First-principles data

## HfSiC2 (Pmc21)
vdW-DF3-opt2 results
mean atomic volume: 12.7 Å3/atom

## Ca4NAsTe (Cmcm)
DFT-r2SCAN results
mean atomic volume: 24.6 Å3/atom

## TiHf2SeS5 (Cm)
r²SCAN+D3(BJ) results
mean atomic volume: 21.9 Å3/atom

## NbTaTiC3 (Imm2)
r²SCAN+SOC results
mean atomic volume: 10.8 Å3/atom

## Na2LiTl2Br5 (C2/m)
HSEsol results
mean atomic volume: 28.9 Å3/atom

## AlBNP (Pmm2), -2.4% uniaxial strain along [001]
OFR2 results
mean atomic volume: 11.1 Å3/atom

## cubic perovskite SrFeO3 (Pm-3m)
r²SCAN+rVV10 results
mean atomic volume: 11.2 Å3/atom

## Ni4SeO3 (I-42m)
r²SCAN+rVV10 results
mean atomic volume: 11.5 Å3/atom

## Sc3AsS2Se4 (Cm), +0.75% uniaxial strain along [010]
DFT (LDA) results
mean atomic volume: 21.4 Å3/atom

## ordered Cd0.5Zn1.5AuAg3 (C2/m)
SOGGA results
mean atomic volume: 16.0 Å3/atom

## WV (Pm-3m)
DFT-PBEsol results
mean atomic volume: 14.2 Å3/atom

## ordered Ga0.5Al0.5P (R3m)
HSE12s results
mean atomic volume: 20.4 Å3/atom

## PtCr2 (Fd-3m)
optPBE-vdW results
mean atomic volume: 12.9 Å3/atom

## Al3BN2P2 (P-4m2), +1.6% biaxial strain in the (001) plane
HISS results
mean atomic volume: 12.9 Å3/atom

## ordered Mg0.5Hg0.5S (R3m), at 4 GPa
PET-OMAD-S+D3(BJ) (machine-learned potential) results
mean atomic volume: 21.8 Å3/atom

## Au2BaO4 (I41/a)
BEEF-vdW results
mean atomic volume: 16.1 Å3/atom
expt.: volume 15.14 Å³/atom (diffraction)

## Al3Ni2Ru (P4/mmm)
SevenNet-0 (machine-learned potential) results
mean atomic volume: 12.6 Å3/atom

## Zr3Ru4Ge (Im-3m)
DFT-HSE06 results
mean atomic volume: 16.0 Å3/atom

## ordered Ba0.5Ca0.5IrGe3 (Amm2)
DFT (LDA) results
mean atomic volume: 19.6 Å3/atom

## InAsS (P21/m), +0.8% uniaxial strain along [100]
DFT-PBEsol results
mean atomic volume: 21.4 Å3/atom

## ZrAuIn2 (P4/mmm)
rev-vdW-DF2 results
mean atomic volume: 20.8 Å3/atom

## Ruddlesden-Popper dibarium stannate (I4/mmm), +3% uniaxial strain along [100]
DFT-r2SCAN results
mean atomic volume: 16.7 Å3/atom
expt.: unstrained Ba2SnO4 (I4/mmm): volume 16.17 Å³/atom (diffraction)

## Li (Im-3m), +2.4% uniaxial strain along [001]
DFT-r2SCAN results
mean atomic volume: 21.0 Å3/atom
expt.: unstrained Li (Im-3m): volume 21.05 Å³/atom (20 K, diffraction)

## H (hydrogen) (I4/mmm), at 3 GPa
rVV10 results
remark: doubtful: two programs disagree under rVV10
mean atomic volume: 6.8 Å3/atom